First-principles data

According to PET-OMat-S (machine-learned potential), ZrMnCoGe [F-43m] (on the lattice of TiMnCoGe) has a lowest optical phonon at the zone centre (negative if imaginary) of 243.5 cm⁻¹.

At the DFT (PBEsol) level, Al3BP3As [Pmm2] (+1.5% biaxial strain in the (001) plane) shows a lowest optical phonon at the zone centre (negative if imaginary) of 90.76 cm⁻¹.

According to DFT (r2SCAN), MgCd3Hg2Te6 [P3m1] (+1.2% uniaxial strain along [1-100]) has a volume of 35.3 Å³ per atom.

As measured, HfO2 (P21/c) has a volume of 11.53 Å³/atom (diffraction). According to vdW-DF3-opt2, HfO2 (hafnia) [C2/m] has a volume of 14.5 Å³ per atom.

At the SCAN+rVV10 level, BaLa3Pd [Pm-3m] shows a volume of 40.4 Å³ per atom.

In experiments on unstrained MgGa2Se4 (defect chalcopyrite-like, tetragonal, I-4), the band gap is 2.96 eV (powder, 300 K, UV-Vis-NIR diffuse reflectance). At the evGW0@r2SCAN level, MgGa2Se4 (magnesium gallium selenide) [Fd-3m] (on the lattice of MgSc2Se4) shows a calculated band gap of 1.41 eV.

At the TPSS level, Y6Ge3Se2S [C2/m] (remark: doubtful: it includes the strain energy of another functional's geometry) shows an energy of mixing from Y2GeSe and Y2GeS in the R-3m structure of 4.054 meV/atom.

According to HSE12, MoGa [Cmcm] has a density of states within about 0.2 eV of the Fermi level of 0.542 states/eV per atom and a mean Fermi velocity of 5.037 10⁵ m/s.

Experimentally, unstrained SiC (cubic, F-43m) has a smallest direct gap of 6.0 eV (300 K). According to hybrid DFT (HSE06), 8H-SiC [P63mc] (+1.5% uniaxial strain along [1-100]) has a calculated smallest direct gap of 3.820 eV.

At the Stillinger-Weber (force field) level, ordered HgS0.5Se0.5 [P63mc] shows an elastic constant C44 of 19.19 GPa, a Poisson's ratio (Hill average) of 0.340, a longitudinal speed of sound in a polycrystal of 3.314 km/s, a transverse speed of sound in a polycrystal of 1.631 km/s and an elastic Debye temperature of 182.8 K.

In the lab, unstrained Sn2S3 (Pnma) shows a band gap of 1.1 eV (single crystal, XPS and inverse photoemission). According to rVV10, ottemannite tin sesquisulfide [Pnma] (-1% biaxial strain in the (001) plane) has a calculated band gap of 0.47 eV.

At the PET-MAD-S 1.6 (machine-learned potential) level, Mg2GeSe4 [Fd-3m] shows a volume of 23.0 Å³ per atom.

According to hybrid DFT (HSE06), NaLaIn2I6 [R3] has a calculated smallest direct gap of 3.483 eV.

At the optB88-vdW level, RuPtP [F-43m] shows a density of states within about 0.2 eV of the Fermi level of 0.371 states/eV per atom and a mean Fermi velocity of 7.951 10⁵ m/s.

At the hybrid DFT (HSE06) level, AlB2N3 [P3m1] (+2% biaxial strain in the (11-20) plane, other dimensions held) shows a calculated smallest direct gap of 5.611 eV.

At the DFT (PBEsol) level, RhPtCu4 [P4/mmm] shows a formation energy of -0.01 eV per atom.

According to DFT (PBEsol), Hg3Zn3Se5Te [P3m1] has a bulk modulus of 54 GPa.

According to DFT (PBEsol), ordered Sr0.5Ca0.5O [P4/mmm] has a highest zone-centre vibration of the computed cell of 375.1 cm⁻¹ and an energy of mixing from SrO and CaO in the Fm-3m structure of 50.02 meV/atom.

According to MACE-MPA-0+D3(BJ) (machine-learned potential), ordered LaAl0.5In0.5O3 [P21/c] has a volume of 12.5 Å³ per atom.

According to DFT (r2SCAN), PbCdSn2Sb4 [I-4] has a lattice constant a of 6.817 Å, a lattice constant c of 13.08 Å, a density of 5.703 g/cm³, a mean distance to the nearest neighbour of 2.879 Å, a shortest distance from Cd to its first shell of neighbours of 2.874 Å and a longest distance from Cd to its first shell of neighbours of 2.874 Å.

In the lab, unstrained HfSiO4 (I41/amd) shows a thermal conductivity of 13.3 W/(m K) (polycrystal, 97.6% dense, 303 K, laser flash and hot disk). At the DFT (PBEsol) level, hafnon (hafnium silicate) (-3% uniaxial strain along [110]) shows a lowest optical phonon at the zone centre (negative if imaginary) of 126.8 cm⁻¹, a mean lattice thermal conductivity at 300 K of 19.48 W/(m K), a lattice thermal conductivity across the c axis at 300 K of 19.23 W/(m K), a lattice thermal conductivity along the c axis at 300 K of 19.96 W/(m K) and a mean lattice thermal conductivity at 300 K with a single isotope of each element of 19.59 W/(m K).

According to DFT (LDA), In3Te4 [R-3m] (-1.5% uniaxial strain along [1-100]) has a calculated band gap of 0.00 eV.

According to MACE-MPA-0 (machine-learned potential), YMn2Cu [R3m] (remark: without LO-TO splitting) has a highest zone-center phonon of 218 cm⁻¹.

According to PET-MAD-S 1.6 (machine-learned potential), Ta3Pt4Cu [Pmmm] has a lowest optical phonon at the zone centre (negative if imaginary) of 62.29 cm⁻¹.

At the LAK level, NbCo2Ti [Fm-3m] shows a volume of 14.8 Å³ per atom.

According to DFT (r2SCAN), hcp iron (+0.75% biaxial strain in the (11-20) plane) (remark: without LO-TO splitting) has a highest zone-center phonon of 323 cm⁻¹.

At the optB86b-vdW level, Sr2Cu2Zn [Immm] (remark: doubtful: it includes the strain energy of another functional's geometry) shows a formation energy of -0.13 eV per atom.

At the DFT (r2SCAN) level, InGa3NP2As [Pmm2] (-3% biaxial strain in the (001) plane) shows a longest distance from Ga to its first shell of neighbours of 2.395 Å and a strain normal to the (001) plane of 2.933 %.

Experimentally, unstrained Mg2PN3 (Cmc21) has a volume of 10.87 Å³/atom (diffraction). At the r2SCAN+D3(BJ) level, wurtzite-derived Mg2PN3 (-1% uniaxial strain along [001]) shows a volume of 10.6 Å³ per atom.

According to optB88-vdW, Sc2WC2 [C2/c] (remark: doubtful: it includes the strain energy of another functional's geometry) has a formation energy of -0.63 eV per atom.

At the hybrid DFT (HSE06) level, Ir2RhCu [Pmm2] (on the lattice of Ir2RhPt) shows a calculated band gap of 0.00 eV.

At the PET-OMAD-S (machine-learned potential) level, TiNiGe [Pnma] shows a shear modulus (Hill average) of 85.46 GPa, a Young's modulus (Hill average) of 217.8 GPa, a Poisson's ratio (Hill average) of 0.274, a longitudinal speed of sound in a polycrystal of 6.114 km/s, a transverse speed of sound in a polycrystal of 3.409 km/s and an elastic Debye temperature of 474.7 K.